First-principles data

DFT-PBEsol predicts that Ba2 Na1 Sr1 (P4mm, No. 99) has an elastic constant C13 of 8.73 GPa, an elastic constant C33 of 11.16 GPa, an elastic constant C44 of 10.48 GPa, a ħω_p (directional average) of 2.161 eV, a Drude ħω_p (ab-plane component) of 2.367 eV and a directionally averaged resistivity–mean free path product of 29.30 10⁻¹⁶ Ω m².

EAM (force field) predicts that Ti4 W5 (P-3m1, No. 164) (remark: without LO-TO splitting) has an ω_max(Γ) of 298 cm⁻¹.

DFT-r2SCAN predicts that Fe1 Ni1 Pt2 (P4/mmm, No. 123) (uniaxially strained by -0.75% along [001]) has a softest optical mode frequency at q = 0 (negative if unstable) of 103.8 cm⁻¹.

DFT-HSE06 gives Al1 Hg3 La3 Mg2 Y3 (Imm2, No. 44) a formation energy of -0.4 eV per atom.

DFT-r2SCAN gives B2 Cd1 O3 S3 Zr1 (P1, No. 1) a volume per atom of 17 Å³ per atom.

DFT-PBEsol gives ordered Sn0.25Si0.75 (Pmmn, No. 59) (-1.5% (010) biaxial strain) a softest optical mode frequency at q = 0 (negative if unstable) of 67.09 cm⁻¹.

DFT-r2SCAN predicts that β-plumbic oxide has a volume per atom of 14 Å³ per atom. As measured, PbO2 (P42/mnm) has a volume of 13.87 Å³/atom (diffraction).

DFT-r2SCAN predicts that delafossite ScCuO2 (R-3m, No. 166) (uniaxially strained by -2.4% along [0001]) has a volume per atom of 13 Å³ per atom. Experimentally, unstrained ScCuO2 (R-3m) has a volume of 12.75 Å³/atom (diffraction).

DFT-HSE06 predicts that Rh2Ga2Ge (P-3m1) has an incompressibility of 166 GPa.

DFT-r2SCAN predicts that CoMoF6 (R-3) (remark: not the ground state; doubtful: the run may have ended in a false, metastable or unconverged electronic or spin state) has a softest optical mode frequency at q = 0 (negative if unstable) of -45.25 cm⁻¹.

DFT-r2SCAN gives Al1 Ba1 Ga1 Se4 (P4/nbm, No. 125) (+1.5% biaxial strain in (001), no Poisson relaxation) a strain energy Es of 2.578 meV per atom and a half-trace of the in-plane stress tensor (compression negative) of 0.907 GPa.

DFT-r2SCAN gives Sn1 Ti1 (P6_3/mmc, No. 194) a volume per atom of 22 Å³ per atom.